Calculated properties

Task: estimate the PBE+D3(BJ) result for In8Se5S3 (Cm, #8).
Answer: calculated band-gap energy 0.55 eV

Q: What does rev-vdW-DF2 give for TaTiSi2 (Pmc2_1, #26) (remark: doubtful)?
A: The total density of states (TDOS) at E_F is 0.465 states/eV per atom.

Task: estimate the optB86b-vdW result for HfNiSi (F-43m) (+2.25% uniaxial strain along [001], other dimensions held).
Answer: elastic strain energy 6.513 meV atom⁻¹ and uniaxial normal stress (compression negative) 5.788 GPa

Task: estimate the PBEsol result for Ag2MgGeS4 (Aem2, #39) (remark: doubtful).
Answer: orientationally averaged effective hole mass (harmonic average) 0.786 m_e

Q: What does r2SCAN give for TiMoVN3 (Imm2, #44)?
A: The maximum first-shell Ti–neighbour separation r_max is 2.109 angstrom.

Task: estimate the PBEsol result for Cs2Ni2Cl3I3 (Cm) (spins ferromagnetic).
Answer: magnetic moment 0.40 μB per atom

Task: estimate the PBEsol result for GeSiO4 (P63mc) (remark: doubtful: it includes the strain energy of another functional's geometry).
Answer: heat of formation -2.10 eV/atom

Q: What does PBEsol give for chalcopyrite ZnSnP2 ((100)-plane biaxial strain: +2.4%, cell clamped out of plane)?
A: The orientationally averaged effective hole mass (harmonic average) is 0.108 m_e, the elastic strain energy is 12.07 meV atom⁻¹ and the direction-averaged in-plane stress σ_ip (positive for tension) is 3.537 GPa.

Q: What does PBEsol+D3(BJ) give for AgIn4AuSn4 (C2, #5)?
A: The average DOS within approximately ±0.2 eV of the Fermi level is 0.433 states/eV per atom.

Q: What does PBE give for GaN (P63/mmc)?
A: The transverse wave speed c_T in a polycrystalline solid is 3.678 km s⁻¹ and the θ_D^el is 536.0 K.
As measured, GaN (P63mc) has a transverse speed of sound of 4.444 km/s (single crystal, average of measured single-crystal elastic constants). As measured, GaN (wurtzite, P63mc) has a Debye temperature of 600 K.

Task: estimate the PBEsol result for VNbO4 (Cmmm, #65) (under 16 GPa pressure).
Answer: average DOS within approximately ±0.2 eV of the Fermi level 0.525 states/eV per atom, spin polarization ratio near the Fermi energy 79.06 % and highest spin magnetic moment among all atomic sites 1.379 μB

Q: What does PET-OMAD-S (machine-learned potential) give for PbZnTe2 (I4/mcm, #140) (remark: doubtful; without LO-TO splitting)?
A: The highest-frequency Γ mode without LO–TO splitting is 98 cm^-1.